First-principles data

crystal  space group  case  measured  theory  remark  calculated direct band gap [eV]
tetragonal MoMgSr2O6  I4/m  -  band gap = 2.7 eV (powder, diffuse reflectance)  DFT-PBEsol  -  2.285
Hf3S5Te  -  free-standing 2D crystal, biaxial strain ε∥ = +3%  -  DFT-PBE  -  1.586
trigonal Al3P2As  P3m1  -  -  HSE06@PBE  -  2.545
monoclinic TiZrHf2S2Se6  Cm  +1.5% biaxial strain parallel to (100)  -  rev-vdW-DF2  doubtful: the gap is so narrow that the bands may be crossed or inverted  0.066